r²SCAN predicts that Ti4MoCu3 (P4/mmm) has a bulk modulus of 143 GPa.
HSE06 gives fluorite CaF2 (remark: without LO-TO splitting) an ω_max(Γ) of 319 cm^-1. Measurements on it find a highest zone-centre phonon of 323 cm⁻¹ (fluorite, single crystal, 300 K, Raman spectroscopy).
r²SCAN predicts that Ga2MoWO8F2 (P-4m2) (+0.8% uniaxial strain along [100]) has a calculated band-gap energy of 3.6 eV.
EAM (force field) gives CoZrMg (Cmcm) (remark: doubtful: it relaxed to a cell whose proportions differ from the given one's by over 8%) a G_Hill of 37.39 GPa, a VRH Young's modulus of 99.77 GPa, a ν_H of 0.334, a longitudinal acoustic velocity (polycrystalline average) of 5.276 km s⁻¹, a transverse elastic wave velocity in the polycrystal of 2.633 km s⁻¹ and a Debye temperature Θ_D from the average sound velocity of 336.2 K.
WC gives CrB-type YGe ([010]–[100] shear strain: +3.6%) a DOS within ~0.2 eV of E_F of 0.518 states/eV per atom and a mean Fermi speed of 4.461 10⁵ m/s.
vdW-DF3-opt1 gives As4Se3 (R-3m) a bulk modulus of 51 GPa.
HSE06 gives Sr2Zn2GeSn (P-6m2) a formation energy of -0.6 eV/atom.
SevenNet-0 (machine-learned potential) predicts that Zr4N2SbS (P-6m2) (remark: without LO-TO splitting) has an ω_max(Γ) of 363 cm^-1.
PBEsol predicts that Ga4PAsSb2 (P-4m2) has a C44 of 43.73 GPa, a ν_H of 0.256, a calculated Vickers hardness (empirical relation) of 5.299 GPa, a longitudinal acoustic velocity (polycrystalline average) of 4.515 km s⁻¹, a transverse elastic wave velocity in the polycrystal of 2.585 km s⁻¹ and a Debye temperature Θ_D from the average sound velocity of 293.1 K.
SevenNet-l3i5 (machine-learned potential) predicts that Eu2O2Se (P-3m1) (-1% uniaxial strain parallel to [11-20]) has a minimum optical phonon frequency ω_min at the Γ point (imaginary modes negative) of 88.57 cm^-1.
PBEsol gives AlCuNi (Cmcm) a Debye temperature Θ_D from the average sound velocity of 435.9 K.
HSE06+BSE gives CdTlF2Cl (P4mm) a lowest direct exciton binding energy of 0.687 eV, a lowest optically allowed excitonic transition energy of 3.888 eV and a refractive index at λ = 589 nm from the Bethe–Salpeter equation of 2.001.
PBEsol gives AlPdCaSi2 (I-4m2) (remark: without LO-TO splitting) an ω_max(Γ) of 449 cm^-1.
WC predicts that ZnNiPtSc (I-4m2) (remark: doubtful: it includes the strain energy of another functional's geometry) has a formation energy of -0.7 eV/atom.
MACE-MPA-0+D3(BJ) (machine-learned potential) predicts that AlPSiS (P3m1) has a minimum optical phonon frequency ω_min at the Γ point (imaginary modes negative) of 85.81 cm^-1.
PBEsol predicts that AlCu2Ba (R-3m) has an electrical resistivity at 300 K of 18 uOhm cm.
LDA gives GaIrRuV (F-43m) (at a pressure of 1.5 GPa) a calculated band-gap energy of 0.0 eV.
vdW-DF3-opt1 gives ZnCs2GeCl6 (Fm-3m) a formation energy of -1.6 eV/atom.
SOGGA gives Cu5La (F-43m) a ν_H of 0.358, a longitudinal acoustic velocity (polycrystalline average) of 4.386 km s⁻¹, a transverse elastic wave velocity in the polycrystal of 2.064 km s⁻¹ and a Debye temperature Θ_D from the average sound velocity of 282.7 K. In experiments on Cu5La (Haucke compound, P6/mmm), the Debye temperature is 258.9 K (polycrystal, calorimetric, low-temperature calorimetry).
r²SCAN+D3(BJ) predicts that bismuthinite (Bi2S3) (Pnma) has a minimum optical phonon frequency ω_min at the Γ point (imaginary modes negative) of 18.83 cm^-1.
r²SCAN gives SnZn3SSe3 (P3m1) an average electron effective mass of 0.75 m₀.
PBE0 gives La2LuAlO6 (P21/c) a calculated band-gap energy of 6.9 eV.
PBEsol predicts that Al4CN2O (I-42m) (at a pressure of 12 GPa) (remark: without LO-TO splitting) has an ω_max(Γ) of 873 cm^-1.
PBEsol gives TaGaSrSe5 (C2/c) a calculated band-gap energy of 0.0 eV.
PBEsol gives TaKF6 (P42/mcm) a low-frequency dielectric constant of 8.
SG4 predicts that CdAl2SeTe3 (P1) has a minimum optical phonon frequency ω_min at the Γ point (imaginary modes negative) of 49.18 cm^-1.
evGW@r²SCAN gives ZrBaAs2O8 (C2/m) (lattice parameters set to BaTiAs2O8 values) a calculated band-gap energy of 7.6 eV.
MACE-MPA-0 (machine-learned potential) gives Ca2SrBaO2Te2 (P3m1) (remark: without LO-TO splitting) an ω_max(Γ) of 553 cm^-1.
rVV10 predicts that ScGeTe3 (P-31m) (remark: doubtful: the gap is so narrow that the bands may be inverted) has an average electron effective mass of 0.39 m₀.
r²SCAN gives ordered Zr0.75Ti0.25O2 (P-43m) a V/N of 11 Å^3/atom.
LAK gives GaZr2C (R-3m) (remark: doubtful: it includes the strain energy of another functional's geometry) a formation energy of -0.8 eV/atom.
PBEsol gives VRh3 (Pm-3m) (+2.4% uniaxial strain along [001], other dimensions held) a DOS within ~0.2 eV of E_F of 0.615 states/eV per atom, a mean Fermi speed of 4.724 10⁵ m/s, an E_strain of 10.38 meV per atom and a uniaxial stress (+ tensile, − compressive) of 10.29 GPa.